Calculated properties

Formula & Space group & System & Theory & Remark & Result & observed \\
\hline
cubic NiTa₆Zn & Pm3̄ & - & PET-OMat-S (machine-learned potential) & without LO-TO splitting & maximum zone-center phonon frequency (no LO-TO splitting) 246 cm-1 & - \\
Sr2NCl & R-3m & -2% biaxial strain in the (0001) plane & PBEsol & without LO-TO splitting & maximum zone-center phonon frequency (no LO-TO splitting) 409 cm-1 & - \\
monoclinic ordered InSe₀.₅S₀.₅ & Pm & Pm-ordered, unlike-pair fraction 56% & LDA & - & calculated band gap 0.30 eV & - \\
rhombohedral BaO₃Ti & - & uniaxial strain ∥ [0001]: +2% & HSE06 & - & calculated minimum vertical band gap 4.669 eV & unstrained BaO3Ti (tetragonal, P4mm): smallest direct gap = 3.05 eV (single crystal, 298 K, from k^2 extrapolation, optical absorption edge) \\
tetragonal Ga₂S₄Zn & P4̄2m & - & PBE+D3(BJ) & - & average volume per atom 20.4 Å3/atom & - \\
rhombohedral ordered Ge₀.₇Si₀.₃ & R3m & (101̄0)-plane biaxial strain: -1.6% & PBE & - & average volume per atom 22.2 Å3/atom & - \\
SrMnO3 & P63/mmc & - & r²SCAN & without LO-TO splitting & maximum zone-center phonon frequency (no LO-TO splitting) 713 cm-1 & SrMnO3 (Pm-3m): highest zone-centre phonon = 508 cm⁻¹ (polycrystal, 95.8% dense, 80 K, Raman) \\
MoVS4 & P-6m2 & - & PBE+D3(BJ) & - & unit-cell edge length a 3.143 Å; lattice parameter c 11.82 Å; density 4.518 g cm⁻³; mean distance to the closest neighbouring atom 2.369 Å & - \\
monoclinic LaO₈ScTa₂ & P2 & - & SevenNet-l3i5+D3(BJ) (machine-learned potential) & - & GH 51.08 GPa; VRH-averaged elastic modulus E 136.0 GPa; Voigt-Reuss-Hill Poisson ratio ν_VRH 0.332; longitudinal sound speed in the polycrystalline material 5.291 km/s; polycrystalline transverse sound velocity 2.655 km/s; ΘD (elastic) 378.3 K & - \\
monoclinic AlAs₃In₂ & Pm & - & MACE-MPA-0 (machine-learned potential) & - & ΘD (elastic) 246.3 K & - \\
cubic Ag₂Se & Fm3̄m & (001)-plane biaxial strain: -2.4% & PBE & - & density 7.351 g cm⁻³; mean distance to the closest neighbouring atom 2.789 Å; shortest Ag–X distance (X in the first shell) 2.789 Å; longest Ag bond length in the first coordination shell 2.789 Å; perpendicular strain ε⊥ along the (001) normal 4.612 % & unstrained Ag2Se (P212121): density = 8 g/cm³ \\
TaNbP2 & Imm2 & - & PET-MAD-S 1.6 (machine-learned potential) & - & average volume per atom 15.9 Å3/atom & - \\
InGaAl2Sb4 & P3m1 & -3% biaxial strain in the (0001) plane & PBE & - & calculated minimum vertical band gap 0.161 eV & - \\
Sc2GaN3 & C2/m & - & PBEsol & - & CBM effective mass 0.31 mₑ & - \\
ZrCo6Ge6 & P6/mmm & -1.6% biaxial strain in the (11-20) plane & r²SCAN & - & electronic density of states near the Fermi level (within about 0.4 eV) 0.540 states/eV per atom & - \\
trigonal ordered Mg₀.₂₅Hg₀.₂₅Zn₀.₅S & P3m1 & P3m1-ordered, unlike-pair fraction 40% & SevenNet-l3i5 (machine-learned potential) & - & energy relative to the P3m1 ordering with 20% unlike pairs -4.530 meV atom⁻¹ & - \\